{"formula": "tetragonal GaAl2P3 (gallium aluminum phosphide)", "sg": "I-4m2", "xc": "PET-MAD-S 1.6 (machine-learned potential)", "bulk modulus B0 [GPa]": 80}
{"formula": "tetragonal Sr2HfTiO6 (strontium hafnium titanium oxide)", "sg": "P4/mmm", "case": "at 8 GPa", "xc": "LDA", "direction-averaged hole mass mh (harmonic mean) [mₑ]": 1.146}
{"formula": "cubic RbPbBr3", "sg": "Pm-3m", "xc": "GW (G₀W₀@PBE)", "calculated min. direct gap [eV]": 2.457}
{"formula": "tetragonal CoNiSi2 (cobalt nickel silicide)", "sg": "P4/mmm", "case": "(100) in-plane biaxial strain of -3.6%, no out-of-plane cell relaxation", "xc": "PBEsol", "density of states within about 0.2 eV of the Fermi energy [states/eV per atom]": 0.457, "strain energy [meV/atom]": 42.90, "mean in-plane normal stress in the tension-positive convention [GPa]": -19.57}
{"formula": "hexagonal SbBN2", "sg": "P-6m2", "xc": "rev-vdW-DF2", "volume per atom [Å³/atom]": 14.8}
{"formula": "Cu3Au-type ScPt3", "xc": "PBE", "volume per atom [Å³/atom]": 16.1, "experiment": "volume 15.45 Å³/atom (diffraction)"}
{"formula": "In2SeS", "sg": "P-6m2", "xc": "LDA", "me* [mₑ]": 0.09}
{"formula": "NaInW2O8", "sg": "P2/c", "case": "P2/c order with 100% unlike pairs", "xc": "LDA", "relative energy taking the P2/c atomic ordering with 0% unlike-species pairs as zero [meV/atom]": 1.109}
{"formula": "trigonal PbGe (lead germanide)", "sg": "P3m1", "xc": "SCAN", "density of states within about 0.2 eV of the Fermi energy [states/eV per atom]": 0.274}
{"formula": "orthorhombic intermetallic Fe6Co5Ni", "sg": "Cmmm", "case": "(100) biaxial strain, ε = -1%", "xc": "PET-OMat-S (machine-learned potential)", "volume per atom [Å³/atom]": 11.4}
{"formula": "monoclinic InGa4AlSb6 (indium gallium aluminum antimonide)", "sg": "Cm", "case": "(001) biaxial strain, ε = -3%", "xc": "PET-OMat-S (machine-learned potential)", "volume per atom [Å³/atom]": 30.0}
{"formula": "cubic BSb", "sg": "F-43m", "xc": "PBEsol", "Hill-averaged shear modulus GH [GPa]": 84.83, "isotropic Young's modulus in the Voigt–Reuss–Hill (VRH) scheme [GPa]": 198.0, "C11 [GPa]": 185.1, "C12 [GPa]": 55.98, "C44 [GPa]": 101.8}
{"formula": "La2GeCl2", "sg": "R-3m", "xc": "r²SCAN+D3(BJ)", "direction-averaged hole mass mh (harmonic mean) [mₑ]": 0.879, "Hill-averaged shear modulus GH [GPa]": 15.32, "isotropic Young's modulus in the Voigt–Reuss–Hill (VRH) scheme [GPa]": 38.70, "C11 [GPa]": 81.03, "C12 [GPa]": 22.62}
{"formula": "rhombohedral TaNb2WP4 (tantalum niobium tungsten phosphide)", "sg": "R3m", "xc": "PET-OMAD-S (machine-learned potential)", "volume per atom [Å³/atom]": 15.9}
{"formula": "tetragonal Sr2CdFeO4 (strontium cadmium iron oxide)", "sg": "I4/mmm", "case": "(100) biaxial strain, ε = -0.8%", "xc": "PBEsol", "volume per atom [Å³/atom]": 13.9}
{"formula": "trigonal CdZn3O4 (cadmium zinc oxide)", "sg": "P3m1", "xc": "PBE", "unit-cell parameter a [Å]": 3.356, "lattice constant c [Å]": 11.05, "volumetric mass density [g cm⁻³]": 5.740, "average nearest-neighbor distance [Å]": 2.018}
{"formula": "zincblende HgS", "xc": "SevenNet-0+D3(BJ) (machine-learned potential)", "volume per atom [Å³/atom]": 26.0, "experiment": "volume 25.05 Å³/atom (diffraction)"}
{"formula": "HfFe6Ga6", "sg": "Immm", "xc": "LDA", "unit-cell parameter a [Å]": 4.863, "b lattice parameter [Å]": 8.113, "lattice constant c [Å]": 8.362, "volumetric mass density [g cm⁻³]": 9.381, "average nearest-neighbor distance [Å]": 2.467}
{"formula": "trigonal ScGe2SbTe5", "sg": "P3m1", "case": "(0001) biaxial strain, ε = -3%", "xc": "GW (G₀W₀@PBE)", "calculated min. direct gap [eV]": 0.523}
{"formula": "tetragonal PbTiO3", "sg": "P4mm", "case": "+3% axial strain along [110] at fixed cross-section", "xc": "PBE", "direction-averaged hole mass mh (harmonic mean) [mₑ]": 0.642, "strain energy [meV/atom]": 7.417, "σ (uniaxial, tension positive) [GPa]": 5.890}
{"formula": "TaPbS2", "sg": "P63/mmc", "case": "-1.6% biaxial strain in the (0001) plane", "xc": "PBEsol", "remark": "doubtful", "density of states within about 0.2 eV of the Fermi energy [states/eV per atom]": 0.362}
{"formula": "cubic TiGeO4", "sg": "F-43m", "case": "in the SiGeO4 lattice", "xc": "PBE", "remark": "doubtful", "me* [mₑ]": 3.65}
{"formula": "rhombohedral Sn3Si2Ge5", "sg": "R3m", "case": "+1.6% strain applied along the [0001] axis", "xc": "r²SCAN", "volume per atom [Å³/atom]": 26.1}
{"formula": "rhombohedral K5Cl4I", "sg": "R-3m", "case": "at 2 GPa", "xc": "PET-OMat-S (machine-learned potential)", "volume per atom [Å³/atom]": 31.5}